DFT results

| Crystal | Space group | System | Functional | Remark | Result | expt. |
|---|---|---|---|---|---|---|
| ordered Lu₂Te₁.₅S₁.₅ | Pm, #6 | - | HSE | - | calculated energy gap 1.53 eV | - |
| Ba3NiO4 | R-3c | +1.2% uniaxial strain along [11-20] | r2SCAN+rVV10 | - | net magnetic moment μ 0.25 μB/atom | - |
| Li₂Ga₂S₂TeSe | C2, #5 | - | DFT-LDA | doubtful: it includes the strain energy of another functional's geometry | mixing enthalpy with respect to I212121 LiGaSTe and I212121 LiGaSSe 2.636 meV/atom | - |
| Ba2AlNbO6 | Fm-3m | +3% uniaxial strain along [111] | r²SCAN | - | unit-cell parameter a 8.028 Å; mass density 6.302 g/cm³; average distance from each atom to its closest neighbor 2.157 Å; minimum first-shell coordination distance d_min of Al 1.992 Å; maximum first-shell bond length around aluminum 1.992 Å; average transverse strain -0.538 % | - |
| anatase-type SnO₂ | - | - | GGA-PBEsol | without LO-TO splitting | highest optical phonon frequency at Γ 725 cm^-1 | SnO2 (rutile, P42/mnm): highest zone-centre phonon 782 cm⁻¹ (single crystal, B2g) |
| rutile NbO2 | P42/mnm | at 2.5 GPa | r2SCAN+SOC | - | density of states within about 0.2 eV of the Fermi energy 0.463 states/eV per atom | - |
| BaZrO₃ | I4/mcm, #140 | [110], [001] shear strain component = +3% | HSE06+BSE | - | refractive index n at 589 nm with electron-hole interaction 2.240 | - |
| BaSr3ZnAu | Pmm2 | - | r²SCAN | - | atomic volume 39.4 A^3/atom | - |
| GaAl₃BAs₅ | R3m, #160 | - | r²SCAN | - | atomic volume 21.1 A^3/atom | - |
| W₃Mn | Cmmm, #65 | - | DFT-LDA | doubtful: it includes the strain energy of another functional's geometry | formation enthalpy 0.14 eV per atom | - |
| Cu₂ZnSiS₂Se₂ | Fmm2, #42 | (001) plane strained biaxially by -1% | GGA-PBEsol | - | strain energy 1.173 meV/atom; average in-plane stress (tensile positive) -0.994 GPa | - |
| VInF₃ | Pm-3m, #221 | - | HSE | - | calculated energy gap 2.31 eV | - |
| Ba₂CdWO₆ | I4/m, #87 | pressure: 6 GPa | r²SCAN | without LO-TO splitting | highest optical phonon frequency at Γ 866 cm^-1 | Ba2CdWO6 (Fm-3m) at ambient pressure: highest zone-centre phonon 845 cm⁻¹ (powder, Raman) |
| ordered CdSe₀.₈Te₀.₂ | R3m, #160 | - | r²SCAN | without LO-TO splitting | highest optical phonon frequency at Γ 196 cm^-1 | - |
| ZnCo3Ge2 | P6/mmm | - | r2SCAN+rVV10 | - | net magnetic moment μ 0.36 μB/atom | - |
| Bi₂Se₃ | P2₁/m, #11 | (100) plane strained biaxially by -1.5% | BLYP | - | strain energy 2.248 meV/atom; average in-plane stress (tensile positive) -0.664 GPa | - |
| CuAuSb₄ | Fdd2, #43 | - | MS-B86bl | - | atomic volume 24.3 A^3/atom | - |
| Hf₂ZrNbN₄ | Pmmm, #47 | - | TPSS | doubtful: it includes the strain energy of another functional's geometry | formation enthalpy -1.66 eV per atom | - |
| K3Cu3P2 | R-3m | - | DD-PBE0 | - | calculated energy gap 2.19 eV | - |
| GaPSe₄ | P-42c, #112 | - | optB88-vdW | without LO-TO splitting | highest optical phonon frequency at Γ 409 cm^-1 | - |
| WHf₃Te₈ | P-6m2, #187 | - | rSCAN | - | calculated energy gap 0.00 eV | - |
| Sn₂Ge₂STe₃ | R3m, #160 | (0001) plane strained biaxially by +1.5% | HSE | - | calculated energy gap 0.74 eV | - |
| LiInC | F-43m | - | PET-OMat-S+D3(BJ) (machine-learned potential) | - | bulk modulus K 91 GPa | - |
| TiAu2 | I4/mmm | +2.4% biaxial strain in the (100) plane | MACE-MPA-0 (machine-learned potential) | without LO-TO splitting | highest optical phonon frequency at Γ 187 cm^-1 | - |